Within SevenNet-l3i5 (machine-learned potential), a sheet of InS (remark: without LO-TO splitting) is found to have a highest Γ-point phonon frequency of 260 cm^-1.
monoclinic Mo3ReS5Se3 (Pm) (under uniaxial strain of +2% in the [010] direction, other dimensions fixed) was studied in GFN1-xTB (tight binding) (remark: doubtful: it relaxed to a cell whose proportions differ from the given one's by over 8%), where its density of states within about 0.4 eV of the Fermi energy equals 0.232 states/eV per atom, its strain energy E$_{s}$ equals 2.918 meV atom⁻¹ and its uniaxial tensile stress (negative in compression) equals 2.499 GPa.
Within DFT-PBEsol, AlCu (No. 187) is found to have a heat of formation of -0.13 eV atom⁻¹. In the lab, AlCu (η2, C2/m) shows a formation enthalpy of -39.9 kJ/mol.
cubic Heusler Mn3Ge (Fm-3m) was studied in DFT (LDA) (remark: doubtful: it includes the strain energy of another functional's geometry), where its energy relative to the P63/mmc phase equals -68.24 meV atom⁻¹.
Ga$_{3}$AlP$_{4}$ (No. 156) was studied in DFT (LDA) (remark: doubtful), where its electron effective mass equals 0.33 m₀.
Within DFT-PBEsol, Al$_{3}$PAs$_{2}$ (No. 44) (+1% uniaxial deformation along [010]) is found to have a maximum first-shell bond length around aluminum of 2.464 Å and a strain averaged over the two transverse directions of -0.263 %.
Within DFT-PBEsol, rhombohedral Ti2ZnCdO6 (R3, #146) (under biaxial strain of -1% in the (0001) plane) is found to have an electron effective mass of 2.54 m₀.
Within r2SCAN+SOC, AuSi$_{4}$ (No. 68) (remark: doubtful: it includes the strain energy of another functional's geometry) is found to have a heat of formation of 0.38 eV atom⁻¹.
Within DFT-PBE, příbramite (CuSbSe$_{2}$) (under biaxial strain of +1.2% in the (010) plane) is found to have a calculated E$_{g}$^dir of 0.624 eV.
Within DFT-PBE, CdZnS2 (P3m1) is found to have a mean atomic volume of 23.0 A^3/atom.
La$_{2}$O$_{3}$ (No. 60) was studied in LAK, where its mean atomic volume equals 17.7 A^3/atom. When La2O3 (Ia-3) is measured, the volume is 18.62 Å³/atom (diffraction).
Within DFT-PBE, GeScSbTe$_{4}$ (No. 119) ([001] axis strained by +1.5%, remaining dimensions unchanged) is found to have a nearest-neighbor distance averaged over all atoms of 2.987 Å, a distance from tellurium to the closest atom in its first coordination shell of 2.951 Å and a maximum first-shell bond length around tellurium of 3.085 Å.
CaCd$_{2}$P$_{2}$ (No. 164) was studied in PBEsol0, where its calculated E$_{g}$^dir equals 2.259 eV. As measured, CaCd2P2 (P-3m1) has a band gap of 1.58 eV (powder, photoluminescence).
Within DFT-PBE, Al4C2Si (R3m) is found to have an a of 3.231 Å, a unit-cell edge length c of 32.74 Å, a mass density of 2.694 g/cm³ and a nearest-neighbor distance averaged over all atoms of 2.138 Å.
Ta$_{2}$WMo$_{2}$ (No. 69) (+1.6% uniaxial deformation along [001]) was studied in PET-OMAD-S (machine-learned potential), where its strain energy E$_{s}$ equals 2.509 meV atom⁻¹ and its uniaxial tensile stress (negative in compression) equals 3.077 GPa.
Within PET-OMat-S (machine-learned potential), Fe3CoB4 (Pm) (+1% uniaxial strain along [001]) is found to have a strain energy E$_{s}$ of 0.613 meV atom⁻¹ and a uniaxial tensile stress (negative in compression) of 2.501 GPa.